Calculated properties

Task: estimate the HSE06 result for Si2CGe in P-4m2 (-1.5% uniaxial strain along [100]).
Answer: average volume per atom 14.9 A^3/atom

Q: What does LDA give for ScZn$_{2}$Al in P4/mmm, no. 123?
A: The average volume per atom is 15.6 A^3/atom.

Q: What does PET-OMAD-S (machine-learned potential) give for Ru in R-3m, no. 166?
A: The average volume per atom is 13.3 A^3/atom.
When Ru (P63/mmc) is measured, the volume is 13.55 Å³/atom (diffraction).

Task: estimate the GAM result for Cu2CdIn2Se5 in Cm.
Answer: average volume per atom 28.1 A^3/atom

Q: What does HSE06 give for beta-Ag$_{2}$CdI$_{4}$ in I-42m, no. 121 (biaxially strained by +1.2% in the (100) plane)?
A: The average volume per atom is 40.3 A^3/atom.

Task: estimate the HSE12s result for In$_{4}$C$_{2}$SSe in I-4, no. 82.
Answer: average volume per atom 21.2 A^3/atom

Q: What does PBEsol give for BeZn$_{2}$CdS$_{4}$ in P-42m, no. 111?
A: The average volume per atom is 19.1 A^3/atom.

Task: estimate the LDA result for tetragonal KN$_{3}$ (-3% uniaxial strain parallel to [100]).
Answer: average volume per atom 14.5 A^3/atom
Measurements on unstrained KN3 (I4/mcm) find a volume of 16.62 Å³/atom (diffraction).

Task: estimate the r2SCAN result for Ti$_{6}$C in P-31m, no. 162.
Answer: average volume per atom 15.8 A^3/atom

Task: estimate the r2SCAN result for Cu$_{2}$InGaS$_{4}$ in I-4, no. 82 (-1.5% uniaxial strain parallel to [110]).
Answer: average volume per atom 19.8 A^3/atom

Task: estimate the r2SCAN result for TaNbMoAl in P4mm, no. 99.
Answer: average volume per atom 16.8 A^3/atom

Task: estimate the r2SCAN result for Cu$_{2}$InBS$_{4}$ in I-4, no. 82.
Answer: average volume per atom 17.5 A^3/atom

Task: estimate the r2SCAN result for In$_{4}$NAs$_{3}$ in Pmm2, no. 25.
Answer: average volume per atom 24.6 A^3/atom

Task: estimate the r2SCAN result for InGaB$_{2}$As$_{4}$ in Amm2, no. 38.
Answer: average volume per atom 19.2 A^3/atom

Q: What does Tersoff (force field) give for zinc-blende GaAs (+2.4% uniaxial strain parallel to [111])?
A: The average volume per atom is 22.8 A^3/atom.
Measurements on unstrained GaAs (F-43m) find a volume of 22.59 Å³/atom (diffraction).

Task: estimate the LDA result for VNi$_{5}$ in F-43m, no. 216.
Answer: average volume per atom 10.7 A^3/atom